- monoclinic C2 Ca1 Ga2 in P2/m, no. 10: DFT-PBE density of electronic states g(E) within roughly 0.2 eV on either side of the Fermi level 0.329 states/eV per atom
- CsCl-type CsI in Pm-3m, (110) surface, 6.4 Å film: DFT-PBEsol ionization potential (IP) 5.04 eV; vs observed: CsI (Pm-3m): ionisation energy = 6.4 eV (photoemission threshold)
- rhombohedral C1 Mo1 W1 in R3m, no. 160, (11-20) surface, thickness t = 4.5 Å: optB88-vdW density of electronic states g(E) within roughly 0.2 eV on either side of the Fermi level 0.999 states/eV per atom
- monoclinic NiAl (nickel monoaluminide) in C2/m, no. 12: DFT-PBEsol heat of formation -0.45 eV per atom; vs observed: NiAl (β′, Pm-3m): formation enthalpy = -118 kJ/mol (298 K)
- β-silicon nitride, (0001) surface, thickness t = 5.8 Å: DFT-r2SCAN computed lowest direct bandgap 2.783 eV; vs observed: bulk Si3N4 (Fd-3m): band gap = 4.85 eV (powder, soft X-ray emission and absorption)
- Sr2NF in R-3m, (11-20) surface, 3.8 Å film: DFT-PBE ionization potential (IP) 2.17 eV
- monoclinic Pt2 Se3 Te1 in P2/m, no. 10: PBE+D3(BJ) crystallographic density D<sub>x</sub> 9.990 g cm⁻³, mean NN distance 2.555 Å, lattice constant a 6.659 Å, lattice constant b 3.848 Å, cell length c 9.792 Å, β (conventional cell) 90.89 degrees
- Hf2 S8 Ti1 Zr1, neutral vacancy on the S sublattice (next to 2 Hf and 1 Ti) in a sheet, 36-atom supercell, referenced to the pure elements: MACE-MPA-0+D3(BJ) (machine-learned potential) E<sub>f</sub> 2.45 eV
- MgZnO2 in P3m1, N substituting for O (next to 3 Mg and 1 Zn), 1 in 18: DFT-HSE06 computed highest occupied to lowest unoccupied eigenvalue gap 2.075 eV, total magnetization of the cell 1 μ_B, maximum site-projected spin moment 0.550 μ_B
- rhombohedral Re1 S1 Te1 in R3m, no. 160, two-dimensional structure, 1-layer-thick film: r2SCAN+rVV10 cleavage energy E<sub>cl</sub> 0.48 J/m2
- Fe3Ni2 in R-3m, (0001) surface, 12.3 Å film: DFT-PBEsol density of electronic states g(E) within roughly 0.2 eV on either side of the Fermi level 1.357 states/eV per atom, electron spin polarization in an energy window around E<sub>F</sub> -76.31 %, maximum site-projected spin moment 3.033 μ_B
- brookite (titanium dioxide), Zr atom occupying a Ti lattice site, substituted fraction x = 1/16: MACE-MPA-0 (machine-learned potential) substitution energy E<sub>sub</sub> -0.66 eV
- trigonal S4 Sn1 Ti1 in P3m1, no. 156, neutral vacancy on the Ti sublattice, 24-atom supercell, referenced to the pure elements: DFT (LDA) E<sub>f</sub> 7.51 eV
- monoclinic La4 S3 Te3 in Cm, no. 8, Sb atom occupying a Te lattice site (site 3 of 3), substituted fraction x = 1/9: r2SCAN+D3(BJ)-ATM computed highest occupied to lowest unoccupied eigenvalue gap 0.281 eV
- rhombohedral Sb1 Sc1 Se1 Te2 in R3m, no. 160, two-dimensional structure, 1-layer-thick film: PBE+D3(BJ) (remark: doubtful) ionization potential (IP) 5.68 eV
- WMoSe2Te2 in P3m1, V substituting for W, 1 in 4: rev-vdW-DF2 substitution energy E<sub>sub</sub> -0.56 eV